Calculated properties

| crystal | space group | theory | computed band gap Eg [eV] | measured |
|---|---|---|---|---|
| monoclinic Ag2SeO3 (silver selenite) | Cm, monoclinic | HSE06 hybrid DFT | 3.37 | Ag2SeO3 (P21/c): band gap 3.72 eV (powder, diffuse reflectance) |
| NaAlTi3O8 | Cm | HSE06 hybrid DFT | 4.27 | - |
| tetragonal MgZnSe2 | I-42d, tetragonal | HSE06 hybrid DFT | 3.06 | - |
| Rb3TaO4 | R3m | r2SCAN meta-GGA | 4.44 | - |
| trigonal CsRbPdC2 | P3m1, trigonal | HSE06 hybrid DFT | 2.56 | - |
| HgAl2S4 | I-4 | DD-r2SCANH with spin-orbit coupling | 3.68 | - |
| tetragonal YbPd2Ge2 | I4/mmm, tetragonal | r2SCAN meta-GGA | 0.00 | band gap 0 eV (a metal, no gap) |
| orthorhombic Li2O2 (lithium peroxide) | Pnnm, orthorhombic | r2SCAN meta-GGA | 3.68 | Li2O2 (P63/mmc): optical gap 3.0 eV (powder, 295 K, UV/Vis diffuse reflectance) |
| CaLa2GeCl4 | P-3m1 | an optimally tuned hybrid with spin-orbit coupling | 0.78 | - |
| rhombohedral Tl3SbO3 | R3m, rhombohedral | HSE06 hybrid DFT | 1.86 | - |
| orthorhombic Na2SrHgAs2 | Pmc2_1, orthorhombic | HSE06 hybrid DFT | 0.20 | - |
| hexagonal CaO (calcium oxide) | P6_3/mmc, hexagonal | HSE06 hybrid DFT | 5.18 | CaO (Fm-3m): band gap 7.0 eV |
| ScCo2 | Fd-3m | r2SCAN+rVV10 | 0.00 | band gap 0 eV (MgCu2 type, a metal, no gap) |
| tetragonal Ag2HgSiTe4 | P-42m, tetragonal | HSE06 hybrid DFT | 0.50 | - |
| trigonal Na2HfSe3 | P-31m, trigonal | HSE06 hybrid DFT | 2.39 | - |
| cubic Ge7Si | P-43m, cubic | HSE06 hybrid DFT | 0.87 | - |